At the HSE06 level, RbTlTe3 (C2/c, #15) shows a calculated minimum direct band gap of 1.41 eV.
According to HSE06, LaSeCl (Pnma, #62) has a calculated minimum direct band gap of 3.60 eV.
According to HSE06, BaSiF6 (R-3m, #166) has a calculated minimum direct band gap of 10.30 eV and a calculated band-gap energy (incl. SOC) of 10.30 eV.
According to HSE06, ordered K0.5Li0.5Br (R-3m, #166) has a calculated minimum direct band gap of 5.67 eV.
According to HSE06+D3, BiInTe3 (R3m, #160) has a calculated minimum direct band gap of 1.06 eV, a crystal density of 7.63 g cm⁻³ and a ΔE vs. competing phases of 7 meV per atom.
According to HSE06, RbAg3TeSe (C2/m, #12) has a calculated minimum direct band gap of 0.90 eV.
At the HSE06 level, LaAcO2Te (Cmcm) shows a calculated minimum direct band gap of 3.07 eV, a crystal density of 7.45 g cm⁻³ and a ΔE vs. competing phases of 1 meV per atom.
In experiments on RbAgSe4 (P212121), the band gap is 1.58 eV (optical diffuse reflectance). According to HSE06, RbAgSe4 (P212121, #19) has a calculated minimum direct band gap of 1.95 eV.
According to HSE06, Sr4Sb2O (I4mm, #107) has a calculated minimum direct band gap of 1.71 eV.
At the HSE06 level, La2ZnO4 (I4/mmm) shows a calculated minimum direct band gap of 2.99 eV.
At the HSE06 level, CaNbVO6 (Cm, #8) shows a calculated minimum direct band gap of 4.13 eV.
At the r²SCAN level, CsCuCdTe2 (I-4m2, #119) shows a calculated minimum direct band gap of 1.53 eV.
At the r²SCAN level, ordered Sn0.5Si0.5N (Cmce, #64) shows a calculated minimum direct band gap of 0.57 eV.
According to HSE06, Na3Sm2(BO3)3 (Cm, #8) (remark: 4f levels left out) has a calculated minimum direct band gap of 5.75 eV.
According to optB86b-vdW, CdHSI (Pmn21, #31) has a calculated minimum direct band gap of 1.42 eV.
According to HSE06, GaCl3 (R-3c, #167) has a calculated minimum direct band gap of 2.89 eV.